Pb2TiMnO6 (space group Fm-3m)
functional: TPSS
remark: not the ground state
maximum local spin moment: 2.546 μB

KCrS2 (space group R-3m)
functional: HSE06
maximum local spin moment: 2.864 μB
expt.: ordered moment 3.04 μB (for Cr, powder neutron diffraction)

LiTlCr4O9 (space group C2/m)
functional: r2SCAN
maximum local spin moment: 2.690 μB

LaCo5 (space group Cccm)
functional: LDA
maximum local spin moment: 1.210 μB
expt.: LaCo5 (P6/mmm): ordered moment 1.6 μB (for Co, 293 K, time-of-flight neutron powder diffraction)